{"formula": "hexagonal Co3Ta3Ge2Si", "sg": "P-6", "xc": "MACE-MPA-0 (machine-learned potential)", "bulk modulus [GPa]": 216}
{"formula": "CdMnSe2", "sg": "I41/amd", "xc": "SevenNet-0 (machine-learned potential)", "bulk modulus [GPa]": 76}
{"formula": "trigonal SbI3", "sg": "P-31m", "xc": "PET-OMAD-S+D3(BJ) (machine-learned potential)", "bulk modulus [GPa]": 18}
{"formula": "trigonal ZrHfCs2Br6", "sg": "P-3m1", "xc": "PET-OMat-S (machine-learned potential)", "bulk modulus [GPa]": 15}
{"formula": "griceite (LiF)", "xc": "PBEsol", "bulk modulus [GPa]": 73, "experiment": "bulk modulus 69.8 GPa (298 K, adiabatic)"}
{"formula": "Hf2Ti2VN5", "sg": "R-3m", "xc": "PET-OMAD-S (machine-learned potential)", "bulk modulus [GPa]": 263}
{"formula": "CsCl-type CuZr", "xc": "PBEsol", "bulk modulus [GPa]": 129, "experiment": "CuZr (amorphous): bulk modulus 101.2 GPa (metallic glass)"}
{"formula": "trigonal Al3AsSb2", "sg": "P3m1", "xc": "LDA", "bulk modulus [GPa]": 61}
{"formula": "ε-GaSe", "xc": "r2SCAN+D3(BJ)", "bulk modulus [GPa]": 31, "experiment": "bulk modulus 35.5 GPa (synchrotron X-ray diffraction in a diamond anvil cell)"}
{"formula": "brookite TiO2", "sg": "Pbca", "xc": "rigid-ion Morse (force field)", "bulk modulus [GPa]": 209, "experiment": "TiO2 (rutile, P42/mnm): bulk modulus 210 GPa"}
{"formula": "orthorhombic Mg2Sb3AsO12", "sg": "Cmm2", "xc": "MACE-MPA-0 (machine-learned potential)", "bulk modulus [GPa]": 167}
{"formula": "4H diamond (C)", "xc": "GFN1-xTB (tight binding)", "bulk modulus [GPa]": 530, "experiment": "C (diamond, Fd-3m): bulk modulus 442 GPa"}